Computed values

Task: estimate the hybrid DFT (HSE06) result for a sheet of CuBiCl4.
Answer: ionization potential (IP) 6.20 eV

Q: What does DFT-PBEsol give for monoclinic Al3GaIn2Sb3As3 (Cm, monoclinic)?
A: The average volume per atom is 27.6 Å³/atom.

Task: estimate the SevenNet-l3i5+D3(BJ) (machine-learned potential) result for wurtzite CuBr.
Answer: average volume per atom 22.0 Å³/atom
As measured, it has a volume of 23.77 Å³/atom (diffraction).

Task: estimate the revTPSS result for Fe3Si (Pm-3m).
Answer: DOS near EF (about ±0.2 eV) 0.635 states/eV per atom, avg. Fermi velocity vF 2.683 10⁵ m/s, near-EF spin polarization -61.03 % and maximum local spin moment 2.108 μ_B
Measurements on Fe3Si (Fm-3m) find an ordered moment of 1.2 μB (for Fe).

Q: What does PBE+U give for Ruddlesden–Popper NiK2F4 (under +3% shear between [100] and [001])?
A: The maximum local spin moment is 1.792 μ_B.
In experiments on unstrained NiK2F4 (NiK2F4 type, I4/mmm), the ordered moment is 2 μB (for Ni).

Q: What does DFT-PBE give for tetragonal ZnCa4O5 (I4/m, tetragonal)?
A: The effective mass of electrons is 0.40 m_e.

Task: estimate the RPBE result for GaAlP2 (P3m1).
Answer: average volume per atom 21.3 Å³/atom

Task: estimate the DFT-PBEsol result for trigonal Re7Ta3 (P3m1, trigonal) (lattice parameters set to Mo3Re7 values).
Answer: average distance from each atom to its closest neighbor 2.682 angstrom and mean distance d_avg of the 12 nearest atoms from the Ta site 2.816 angstrom

Task: estimate the PET-MAD-S 1.6 (machine-learned potential) result for cubic GaMg3N (Pm-3m, cubic).
Answer: bulk elastic modulus 73 GPa

Task: estimate the DFT (LDA) result for SiGe (P63mc).
Answer: lowest zone-center optical phonon frequency (negative if imaginary) 54.54 cm⁻¹

Task: estimate the DFT-PBEsol result for trigonal MoTaHfC3 (P3m1, trigonal).
Answer: DOS near EF (about ±0.4 eV) 0.376 states/eV per atom

Task: estimate the WC result for tetragonal CdMn5Se (P4/mmm, tetragonal).
Answer: net magnetization 0.00 μB/atom

Task: estimate the DFT-PBEsol result for monoclinic V2ZnO6 (C2, monoclinic) ((001)-plane biaxial strain: +0.75%).
Answer: cell length b 3.633 angstrom, c-axis lattice parameter 6.710 angstrom, average distance from each atom to its closest neighbor 1.735 angstrom and minimum first-shell distance around Zn 1.911 angstrom

Q: What does DFT (r2SCAN) give for rhombohedral ordered Ta0.5Nb0.5Si (R-3m, rhombohedral)?
A: The DOS near EF (about ±0.2 eV) is 0.580 states/eV per atom and the avg. Fermi velocity vF is 5.233 10⁵ m/s.

Task: estimate the SevenNet-0 (machine-learned potential) result for trigonal AlNi2 (P-3m1, trigonal).
Answer: average volume per atom 11.6 Å³/atom

Task: estimate the DFT-PBEsol result for hexagonal GaInY2O6 (P-6m2, hexagonal) (P = 8 GPa).
Answer: average volume per atom 12.6 Å³/atom